Sn2PbSSe2 in P-3m1, no. 164 | DFT-PBEsol | lattice constant a: 4.188 Å | lattice constant c: 10.27 Å
ScInSe3(11-20) slab in P6_3/mmc, no. 194, 6.5 Å thick film | DFT-PBE | electron affinity: 4.4 eV
FeCo(010) slab in Cmmm, no. 65, 4.0 Å thick film | PW91 | net magnetic moment: 2.3 μB/atom
Ni5Pt2Fe in P4/mmm, no. 123, Pd_Ni center (next to 8 Ni and 4 Pt), 20% Pd-doped | DFT (LDA) | density of states within about 0.4 eV of the Fermi level: 1.299 states/eV per atom | spin polarisation near the Fermi level: -27.56 % | net spin moment of the cell: 5.922 μB | largest spin moment on one atom: 2.779 μB
gallium selenide, two-dimensional crystal | PBE0@PBE | calculated widest gap near the Fermi level: 3.506 eV | calculated gap between filled and empty levels: 3.506 eV
ordered AlP0.8As0.2 in I-4, no. 82 | DFT-PBE | bulk modulus: 80 GPa
PdPtSi(100) slab in I-4m2, no. 119, 12.1 Å thick film | vdW-DF-cx (remark: doubtful: it includes the strain energy of another functional's geometry) | surface energy: 1.7 J/m2
BiAsF10 in P4/m, no. 83 | PBE+D3(BJ) | density: 4.219 g/cm³ | mean distance to the nearest neighbour: 1.890 Å | lattice constant c: 4.156 Å | mean distance from Bi to its 6 nearest neighbours: 2.018 Å | mean distance from As to its 6 nearest neighbours: 1.836 Å
HfZrTi2Si8 in Cm, V substituting for Ti, 1 in 4 | DFT (LDA) (remark: doubtful: it includes the strain energy of another functional's geometry) | substitution energy: 1.1 eV
aluminum niobate(010) slab in Pbcn, no. 60, 16.9 Å thick film | DFT (r2SCAN) | calculated band gap: 3.1 eV
MnCoS2 in P-3m1, (10-10) surface, 8.5 Å film | DFT-PBE | density of states within about 0.2 eV of the Fermi level: 0.630 states/eV per atom | spin polarisation near the Fermi level: 22.14 % | largest spin moment on one atom: 2.711 μB
InGaPSb in R3m, (11-20) surface, 4.3 Å film | PET-MAD-S 1.6 (machine-learned potential) | surface energy: 0.3 J/m2
ZnHg2Te3(010) slab in Imm2, no. 44, 20.6 Å thick film | DFT-PBE | surface energy: 0.1 J/m2
ordered Hf0.5Zr0.5S2 in C2/m, no. 12, two-dimensional crystal, 1-layer | DFT (LDA) | ionization energy: 6.5 eV
Na2TaNbO6 in R-3, (11-20) surface, 11.1 Å film | HSE06@PBE | electron affinity: 3.0 eV
B-type scandium oxide in C2/m, no. 12, v_O^{0} center (site 4 of 5), 30-atom cell, O-rich growth conditions | vdW-DF-cx (remark: doubtful: it includes the strain energy of another functional's geometry) | formation energy: 6.7 eV
Pb3HfZrTiO9 in Cm | WC | hole mass (harmonic mean over directions): 0.740 m_e
CdHgZnTe3 in C2 | DFT-PBEsol (remark: doubtful: it relaxed to a cell whose proportions differ from the given one's by over 8%) | volume: 32 Å³/atom
silicon carbide(100) slab in Ama2, no. 40, 7.2 Å thick film | PET-OMat-S (machine-learned potential) | surface energy: 0.4 J/m2; vs lab value: SiC (hexagonal, P63mc): mean surface energy = 3 J/m²
Ga2Sc2Mg(100) slab in P4/mbm, no. 127, 3.6 Å thick film | DFT-PBEsol | work function: 3.5 eV
Sn3AuPt3La2Si in P1, no. 1 | DFT-PBEsol | formation energy: -0.8 eV/atom
ordered Ge0.5Si2.5N4 in Pm, no. 6, Li_i^{0} center, 28-atom host supercell, chemical potentials taken from the elemental phases | PET-OMat-S (machine-learned potential) | formation energy: -0.2 eV
rock-salt LiCl in Fm-3m, (110) surface, 3.6 Å film | HSE06@PBE | calculated band gap: 6.5 eV; vs lab value: bulk LiCl (rock salt, Fm-3m): band gap = 9.4 eV (mostly low-temperature values)
BiSbI6, two-dimensional crystal | PBE0@PBE | calculated band gap: 3.6 eV
hexagonal cerium(III) oxide(0001) slab, 11.9 Å thick film | DFT-PBEsol (remark: doubtful) | density of states within about 0.2 eV of the Fermi level: 1.841 states/eV per atom
ZnSiN2 in P3m1 | r²SCAN+D3(BJ)-ATM | shear modulus (Hill average): 102.8 GPa | Young's modulus (Hill average): 261.8 GPa | elastic constant C11: 345.1 GPa | elastic constant C12: 128.5 GPa | elastic constant C13: 91.32 GPa | elastic constant C33: 420.1 GPa
rocksalt potassium fluoride(001) slab, 13.6 Å thick film | PBE+D3(BJ) | ionization energy: 6.0 eV; vs lab value: KF (Fm-3m): ionisation energy = 10.44 eV (photoelectric threshold)
ScBC in P6_3/mmc, no. 194 | DFT (r2SCAN) | volume: 9 Å³/atom
anatase titanium dioxide(110) slab in I4_1/amd, no. 141, 4.0 Å thick film | DFT-PBE | ionization energy: 6.0 eV; vs lab value: TiO2 (anatase, I41/amd): ionisation energy = 7.3 eV (valence band maximum relative to vacuum)
CuPt-ordered GaP0.5As0.5(11-20) slab in R3m, no. 160, 9.7 Å thick film | HSE06@PBE | calculated band gap: 1.4 eV; vs lab value: bulk GaP0.5As0.5 (alloy, F-43m): band gap = 2.0 eV (300 K)
Pb2Bi2Fe2ZrTiO12 in C2 | MACE-MPA-0 (machine-learned potential) (remark: not the ground state; doubtful: the cell and its end members may not have kept one structure) | energy of mixing from PbBiFeTiO6 and PbBiFeZrO6 in the Imm2 structure: -0.500 meV/atom
MoSSe in P-3m1, no. 164, two-dimensional crystal, 3 monolayers | vdW-DF-cx (remark: doubtful) | ionization energy: 4.7 eV